Calculated properties

L12 Fe3Ni
functional: GGA-PBE
remark: doubtful: it includes the strain energy of another functional's geometry
E_f: 0.1 eV per atom

Mg2HgSe2S [No. 36]
functional: PET-OMAD-S (machine-learned potential)
E_f: -0.9 eV per atom

MgGeN2 [No. 156]
functional: LDA
E_f: -0.7 eV per atom

SnSi3O8 [No. 160]
functional: revPBE
E_f: -2.1 eV per atom

Sn2As2O7 [P21/c]
functional: GGA-PBE
E_f: -1.1 eV per atom

CrZrHfN3 [I4mm]
functional: BLYP
E_f: -1.5 eV per atom

NiCu3Al [No. 160]
functional: PET-OMat-S (machine-learned potential)
E_f: 0.0 eV per atom

InGaS2 [I222]
functional: LDA
remark: doubtful: it includes the strain energy of another functional's geometry
E_f: -0.5 eV per atom

Si2CGe [No. 156]
functional: PET-OMAD-S (machine-learned potential)
E_f: 0.3 eV per atom

TiZrMo4N6 [No. 156]
functional: MACE-MPA-0 (machine-learned potential)
E_f: -0.7 eV per atom

Pb5C4Ge [No. 160]
functional: GGA-PBE
E_f: 1.3 eV per atom

Ta3GeS4O [P-6m2]
functional: GGA-PBEsol
remark: doubtful: it includes the strain energy of another functional's geometry
E_f: -0.5 eV per atom

CuCNO [No. 160]
functional: r²SCAN
remark: doubtful: it includes the strain energy of another functional's geometry
E_f: -0.2 eV per atom

ScZr2TaO8 [No. 82]
functional: MACE-MPA-0 (machine-learned potential)
E_f: -3.4 eV per atom

SnGeSi14 [No. 115]
functional: TPSS
remark: doubtful: it includes the strain energy of another functional's geometry
E_f: 0.1 eV per atom

AuCu5Sn6 [No. 164]
functional: GGA-PBEsol
E_f: -0.1 eV per atom

CSiO4 [No. 22]
functional: GGA-PBE
E_f: -1.7 eV per atom

Pb4HgSnS6 [No. 164]
functional: GGA-PBE
E_f: -0.4 eV per atom

Ga2NP [No. 156]
functional: PBE+D3(BJ)
E_f: 0.0 eV per atom

TiWO5 [No. 38]
functional: r²SCAN
E_f: -2.6 eV per atom

MgNb2O6 [No. 65]
functional: MACE-MPA-0 (machine-learned potential)
E_f: -2.7 eV per atom
measured: MgNb2O6 (Pbcn): formation enthalpy -2576 kJ/mol (powder, DSC heat of reaction of MgO with Nb2O5)

NbVN2 [No. 156]
functional: LDA
remark: doubtful: it includes the strain energy of another functional's geometry
E_f: -1.1 eV per atom

TiNbCN [No. 160]
functional: rev-vdW-DF2
E_f: -1.2 eV per atom

BiVS4 [P-6m2]
functional: GGA-PBEsol
remark: doubtful: it includes the strain energy of another functional's geometry
E_f: -0.3 eV per atom

BiSbSeTe2 [No. 11]
functional: SCAN
remark: doubtful: it includes the strain energy of another functional's geometry
E_f: -0.2 eV per atom

W2MoS4Se2 [No. 8]
functional: PET-OMat-S (machine-learned potential)
remark: doubtful: it includes the strain energy of another functional's geometry
E_f: -0.7 eV per atom

MgGeO3 ilmenite
functional: MACE-MPA-0 (machine-learned potential)
E_f: -2.3 eV per atom
measured: MgGeO3 (phase not stated): formation enthalpy -1208.3 kJ/mol, or -2.5046 eV/atom (298 K)

BaBi2Pb [P4/mmm]
functional: PET-OMat-S (machine-learned potential)
E_f: -0.4 eV per atom

SnAs2P2I2 [No. 160]
functional: LDA
E_f: 0.0 eV per atom

Y3AlN4 [No. 139], Immm order with 50% unlike pairs
functional: PW91
remark: doubtful: it includes the strain energy of another functional's geometry
E_f: -1.4 eV per atom

PbV3Ge4 [No. 38]
functional: AM05
remark: doubtful: it includes the strain energy of another functional's geometry
E_f: 0.3 eV per atom

cubic ReO3, started as R-3c
functional: r²SCAN
E_f: -1.8 eV per atom
measured: formation enthalpy -605 kJ/mol (298 K)